Calculated properties

CdSe (P42/mnm, no. 136) by Stillinger-Weber (force field) => volume 30.1 Å³ per atom [observed: CdSe (P63mc): volume 28.05 Å³/atom (diffraction)]